{"formula": "TiSiC2", "sg": "P3m1, no. 156", "xc": "DFT (PBEsol)", "θ_D from elastic constants [K]": 685.5}
{"formula": "beta-lithium aluminide", "sg": "Fd-3m, no. 227", "case": "under uniaxial strain of +3% in the [111] direction", "xc": "r2SCAN meta-GGA", "energy difference ΔE with respect to the unstrained lattice [meV/atom]": 5.165, "uniaxial stress (tension positive) [GPa]": 3.430}
{"formula": "rock-salt CaS", "sg": "Fm-3m", "case": "-1.2% uniaxial strain along [001]", "measured": "unstrained CaS (Fm-3m): volume = 23.03 Å³/atom (diffraction)", "xc": "DFT (PBEsol)", "average volume per atom [A^3/atom]": 22.1}
{"formula": "NbTaTiC3", "sg": "I4mm, no. 107", "xc": "PET-OMat-S (machine-learned potential)", "frequency of the lowest Γ-point optical mode (negative values denote imaginary frequencies) [cm⁻¹]": 154.5}
{"formula": "2H delafossite silver cobalt oxide", "xc": "DFT (PBEsol)", "average volume per atom [A^3/atom]": 10.7}
{"formula": "Al2ScYN4", "sg": "R-3m, no. 166", "xc": "PET-MAD-S 1.6 (machine-learned potential)", "average volume per atom [A^3/atom]": 10.6}
{"formula": "Sn2Pt", "sg": "Fm-3m, no. 225", "case": "at the lattice parameters of PtAl2", "xc": "DFT (PBEsol)", "mean distance to the closest neighbouring atom [angstrom]": 2.553, "mean distance d_avg of the 4 nearest atoms from the Sn site [angstrom]": 2.553}
{"formula": "TaSiB2", "sg": "R-3m, no. 166", "xc": "DFT (PBE)", "calculated band-gap energy [eV]": 0.00}
{"formula": "CSi3", "sg": "R3m, no. 160", "xc": "SCAN", "electronic DOS in a window of about ±0.2 eV centered on the Fermi energy [states/eV per atom]": 0.152, "mean Fermi speed [10⁵ m/s]": 6.644}
{"formula": "rock salt calcium telluride", "sg": "Fm-3m, no. 225", "case": "-3% biaxial strain parallel to (111)", "xc": "GW (G0W0@PBE)", "calculated lowest direct bandgap [eV]": 3.680}
{"formula": "SrCd4", "sg": "I4/mmm", "xc": "r2SCAN meta-GGA", "remark": "without LO-TO splitting", "ω_max(Γ) [cm⁻¹]": 145}
{"formula": "Na3OI", "sg": "Pm-3m", "xc": "MACE-MPA-0 (machine-learned potential)", "ΔH_f [eV per atom]": -1.37}
{"formula": "indium(I) iodide", "sg": "Cmcm, no. 63", "case": "pressure: 1 GPa", "measured": "InI (Cmcm) at ambient pressure: volume = 37.35 Å³/atom (diffraction)", "xc": "PET-OMAD-S (machine-learned potential)", "average volume per atom [A^3/atom]": 32.9}
{"formula": "WNb2CN2", "sg": "P3m1, no. 156", "xc": "PET-MAD-S 1.6 (machine-learned potential)", "modulus of rigidity (Hill average) [GPa]": 200.2, "modulus of elasticity (Hill average) [GPa]": 484.7, "elastic stiffness coefficient c11 [GPa]": 510.8, "elastic stiffness coefficient c12 [GPa]": 164.4, "elastic stiffness coefficient c13 [GPa]": 121.4, "elastic stiffness coefficient c33 [GPa]": 684.7}
{"formula": "half-Heusler MgLiP", "sg": "F-43m, no. 216", "xc": "HSE06 hybrid DFT", "calculated lowest direct bandgap [eV]": 3.357}
{"formula": "marcasite iron disulphide", "case": "pressure: 5 GPa", "xc": "GLLB-SC", "hole effective mass (harmonic mean over directions) [m₀]": 0.662}